Calculated properties

crystal & symmetry & case & theory & result & measured \\
\hline
F$_7$InPd$_2$ & P-1, triclinic & - & DFT (r2SCAN) & maximum local magnetic moment 1.39 μ_B; saturation magnetisation μ_0M_s 0.00 T; FM stabilisation energy against the most favourable competing order -41 meV per magnetic atom & - \\
NiAs-type AsCo & - & - & r²SCAN+rVV10 & volumetric mass density 8.30 g/cm3; cohesive energy 4.22 eV/atom; density of states at the Fermi level 0.493 per eV per atom & AsCo (Pnma): density = 8.22 g/cm³ (300 K) \\
BaS$_3$Zr & Cmcm, orthorhombic & - & DFT (r2SCAN) & bulk modulus B$_0$ 67 GPa & - \\
rock salt CdO & - & - & DFT (r2SCAN) & mean atomic volume 13 Å³ per atom & volume = 12.94 Å³/atom (diffraction) \\
CdBr2Cl3 & P1 & (01-1) surface & r²SCAN+rVV10 & surface energy γ 0.2 J/m^2 & - \\
Cr2Zn & P-3m1 & (21-30) surface & DFT (r2SCAN) & surface energy γ 1.7 J/m^2 & - \\
HfZn$_3$ (0001) & P-3m1, trigonal & - & DFT (r2SCAN) & vacuum work function 3.9 eV & - \\
FeNb6O4 & P4/mmm & double counting: following, bands: r2scan, kelvin: 600 & r²SCAN+DMFT at 600 K, paramagnetic & DMFT gap in the paramagnetic phase 0.0 eV; maximum persistent local magnetic moment along one axis in the paramagnetic state (DMFT) 1.93 μ_B; maximum root-mean-square z component of the instantaneous local moment in DMFT 2.48 μ_B & - \\
Mn$_2$O$_6$Ti & P2$_1$, monoclinic & - & r²SCAN+U & E$_f$ -2.3 eV/atom & - \\
C$_2$FLi$_2$MnO$_7$ & P-1, triclinic & - & r²SCAN+U & volumetric mass density 2.90 g/cm3 & - \\
Mg$_2$O$_4$Si & Cmc2$_1$, orthorhombic & - & derived from r²SCAN and from AFQMC on cohesion (with the RPA's size correction) & AFQMC cohesive energy density 0.649 eV/Å³ & - \\
Co$_3$N$_5$W & Cm, monoclinic & - & DFT (r2SCAN) & E$_f$ -0.1 eV/atom & - \\
Bi$_4$Fe$_2$O$_9$ (100) & C2, monoclinic & - & r²SCAN+rVV10 & valence band maximum below the vacuum level 4.8 eV & - \\
Co$_2$La$_2$S$_5$ & C2/m, monoclinic & - & r²SCAN+rVV10 & maximum local magnetic moment 2.21 μ_B; saturation magnetisation μ_0M_s 0.00 T; FM stabilisation energy against the most favourable competing order -110 meV per magnetic atom & - \\
AgGaSTe & Cc, monoclinic & - & r²SCAN+rVV10 & shear modulus 18 GPa; E-modulus 49 GPa & - \\
AlBiF$_4$Se$_2$ & P1, triclinic & - & r²SCAN+rVV10 & calculated energy band gap 1.1 eV & - \\
Cr6Ru & R-3m & - & DFT (r2SCAN) & net magnetic moment μ 0.0 μ_B/atom & - \\
AlCa$_3$Sb$_4$Y & Pnma, orthorhombic & NSP calculation & DFT (r2SCAN) & E$_f$ -1.1 eV/atom & - \\
Ca$_3$HfLaO$_{14}$Ta$_3$ & R-3m, rhombohedral & - & DFT (r2SCAN) & net magnetic moment μ 0.0 μ_B/atom & - \\
SrLaTi2O5F & Pmc21 & - & DFT (r2SCAN) & mean atomic volume 13 Å³ per atom & - \\
CsAsTe & I-4 & start: HSE06 & G0W0 from HSE06 & lowest direct QP gap from one-shot GW starting from HSE06 2.97 eV; difference between the lowest direct and fundamental band gaps (E$_{dir}$ − E$_g$) from G₀W₀ on top of HSE06 0.18 eV & - \\
Ga$_7$H$_4$K$_8$MnO$_{20}$ & P1, triclinic & - & hybrid DFT (HSE06) & calculated energy band gap 1.8 eV & - \\
In$_7$P$_5$S$_3$ (11-20) & R3m, rhombohedral & - & r²SCAN+rVV10 & surface energy γ 0.8 J/m^2 & - \\
Ge$_2$O$_6$Si & P4$_2$/mnm, tetragonal & compare: mixture & RPBE against the same mixture relaxed again & ΔE$_{RPBE}$ vs. competing-phase mixture 115 meV/atom & - \\